Formula  Space group  Case  Theory  Remark  Result  measured
Y2PTe  #12  -  r²SCAN  -  unit cell dimension a 7.144 Å; b-axis length 4.127 Å; lattice parameter c 7.435 Å; volumetric mass density 5.380 g/cm³; nearest-neighbor distance averaged over all atoms 2.888 Å; mean Te–neighbor distance (6 nearest neighbors) 3.135 Å  -
alpha-N  #205  pressurized to 3 GPa  HSE06+D3  -  unit cell dimension a 5.036 Å; volumetric mass density 1.457 g/cm³; nearest-neighbor distance averaged over all atoms 1.100 Å; minimum first-shell coordination distance d_min of N 1.100 Å; first-shell N bond distance (max.) 1.100 Å; ΔV/V0 -25.10 %  N (simple cubic, Pa-3) at ambient pressure: a = 5.67 Å (21 K); N2 (solid, Pa-3) at ambient pressure: density = 1.03 g/cm³ (corrected to 0 K)
ZB InP  -  -  HSE06  -  unit cell dimension a 5.902 Å; volumetric mass density 4.711 g/cm³; nearest-neighbor distance averaged over all atoms 2.555 Å; minimum first-shell coordination distance d_min of P 2.555 Å; first-shell P bond distance (max.) 2.555 Å  a = 5.869 Å (sphalerite, 291.15 K), density = 4.79 g/cm³ (theoretical density)
Zn4SeS2Te  #8  uniaxial [100] strain of +3.6%  HSE06  -  unit cell dimension a 15.42 Å; b-axis length 3.983 Å; lattice parameter c 6.958 Å; volumetric mass density 4.751 g/cm³; nearest-neighbor distance averaged over all atoms 2.422 Å; minimum first-shell coordination distance d_min of Se 2.457 Å  -
Al3B4N7  #160  pressurized to 2.5 GPa  r²SCAN  -  unit cell dimension a 2.800 Å; lattice parameter c 48.13 Å; volumetric mass density 3.387 g/cm³; nearest-neighbor distance averaged over all atoms 1.615 Å; minimum first-shell coordination distance d_min of Al 1.781 Å; first-shell Al bond distance (max.) 1.868 Å  -
BaIrRhO6  P312  -1% uniaxial strain along [0001]  r²SCAN  -  unit cell dimension a 5.282 Å; lattice parameter c 5.510 Å; volumetric mass density 6.590 g/cm³; nearest-neighbor distance averaged over all atoms 2.015 Å; minimum first-shell coordination distance d_min of Ir 1.928 Å; first-shell Ir bond distance (max.) 1.928 Å  -
B2NP  #115  -  HSE06  -  unit cell dimension a 2.885 Å; lattice parameter c 4.126 Å; volumetric mass density 3.222 g/cm³; nearest-neighbor distance averaged over all atoms 1.727 Å; minimum first-shell coordination distance d_min of P 1.883 Å; first-shell P bond distance (max.) 1.883 Å  -
Ca3AgIn2  P4/mmm  -  r²SCAN  -  unit cell dimension a 3.750 Å; lattice parameter c 11.61 Å; volumetric mass density 4.654 g/cm³; nearest-neighbor distance averaged over all atoms 3.263 Å  -
w-BAs  -  -  r²SCAN  -  unit cell dimension a 3.367 Å; lattice parameter c 5.578 Å; volumetric mass density 5.197 g/cm³; nearest-neighbor distance averaged over all atoms 2.067 Å; minimum first-shell coordination distance d_min of As 2.067 Å; first-shell As bond distance (max.) 2.087 Å  BAs (F-43m): density = 5.22 g/cm³
MgSc3N  #221  -  r²SCAN  -  unit cell dimension a 4.512 Å; volumetric mass density 3.130 g/cm³; nearest-neighbor distance averaged over all atoms 2.443 Å  -
Cu2GeSSe2  #36  -1.2% equibiaxial strain in (010)  r²SCAN  -  unit cell dimension a 11.44 Å; b-axis length 6.724 Å; lattice parameter c 6.273 Å; volumetric mass density 5.365 g/cm³; nearest-neighbor distance averaged over all atoms 2.291 Å; minimum first-shell coordination distance d_min of Se 2.341 Å  -
D0a NbNi3  -  uniaxial [010] strain of -1%  r²SCAN  -  unit cell dimension a 4.224 Å; b-axis length 5.014 Å; lattice parameter c 4.527 Å; volumetric mass density 9.317 g/cm³; nearest-neighbor distance averaged over all atoms 2.495 Å; minimum first-shell coordination distance d_min of Ni 2.489 Å  NbNi3 (Pmmn): a = 4.25, b = 5.11, c = 4.54 Å (diffraction, on the paper's own axes)
Mg2PbSnSe4  Pmm2  -  HSE06  -  unit cell dimension a 4.035 Å; b-axis length 5.902 Å; lattice parameter c 8.299 Å; volumetric mass density 5.801 g/cm³; nearest-neighbor distance averaged over all atoms 2.780 Å  -
HgSbP  #156  -  rVV10  -  unit cell dimension a 3.801 Å; lattice parameter c 7.057 Å; volumetric mass density 6.645 g/cm³; nearest-neighbor distance averaged over all atoms 2.890 Å  -
Ca2SnGeSe4  P2/m  -  HSE06  -  unit cell dimension a 7.239 Å; b-axis length 4.175 Å; lattice parameter c 7.277 Å; volumetric mass density 4.699 g/cm³; nearest-neighbor distance averaged over all atoms 2.938 Å; angle β between the conventional lattice vectors a and c 109.3 degrees  -
L12 TiPt3  -  pressurized to 8 GPa  r²SCAN  -  unit cell dimension a 3.883 Å; volumetric mass density 17.95 g/cm³; nearest-neighbor distance averaged over all atoms 2.746 Å; minimum first-shell coordination distance d_min of Pt 2.746 Å; first-shell Pt bond distance (max.) 2.746 Å; ΔV/V0 -2.846 %  TiPt3 (L1_2, Pm-3m) at ambient pressure: a = 3.898 Å (298 K)
Cd2Ga2O5  #160  -  r²SCAN  -  unit cell dimension a 3.274 Å; lattice parameter c 36.42 Å; volumetric mass density 6.548 g/cm³; nearest-neighbor distance averaged over all atoms 2.031 Å  -
Au4Ag2ZnCd  #139  uniaxial [110] strain of +3%  r²SCAN  doubtful: two programs disagree under PBEsol  unit cell dimension a 4.260 Å; lattice parameter c 15.31 Å  -
1T-NiTe2  #164  -  GGA-PBEsol  -  unit cell dimension a 3.835 Å; lattice parameter c 5.127 Å; volumetric mass density 7.981 g/cm³; nearest-neighbor distance averaged over all atoms 2.564 Å; mean Ni–neighbor distance (6 nearest neighbors) 2.564 Å  a = 3.843 Å (CdI2 type, X-ray powder diffraction), density = 7.73 g/cm³ (CdI2 type)
ScAlCO  #186  -  r²SCAN  -  unit cell dimension a 3.248 Å; lattice parameter c 10.19 Å; volumetric mass density 3.565 g/cm³; nearest-neighbor distance averaged over all atoms 1.949 Å; minimum first-shell coordination distance d_min of C 2.038 Å; first-shell C bond distance (max.) 2.038 Å  -
AgCdI3  #12  -  rVV10  -  unit cell dimension a 18.55 Å; b-axis length 4.470 Å; lattice parameter c 8.741 Å; volumetric mass density 5.590 g/cm³; nearest-neighbor distance averaged over all atoms 2.874 Å; angle β between the conventional lattice vectors a and c 99.73 degrees  -
ScAlN2  #123  -1.2% equibiaxial strain in (001)  HSE06  -  unit cell dimension a 3.007 Å; lattice parameter c 4.349 Å; volumetric mass density 4.221 g/cm³; nearest-neighbor distance averaged over all atoms 2.126 Å; minimum first-shell coordination distance d_min of Sc 2.126 Å; first-shell Sc bond distance (max.) 2.174 Å  -
Pt3Ag2Cu  #164  uniaxial [11-20] strain of -1%  r²SCAN  -  unit cell dimension a 2.770 Å; lattice parameter c 13.78 Å; volumetric mass density 15.79 g/cm³; nearest-neighbor distance averaged over all atoms 2.683 Å; minimum first-shell coordination distance d_min of Pt 2.624 Å; first-shell Pt bond distance (max.) 2.889 Å  -
PtCu2  #12  -  r²SCAN  -  unit cell dimension a 8.116 Å; b-axis length 3.792 Å; lattice parameter c 5.217 Å; volumetric mass density 13.87 g/cm³; nearest-neighbor distance averaged over all atoms 2.572 Å; angle β between the conventional lattice vectors a and c 106.0 degrees  -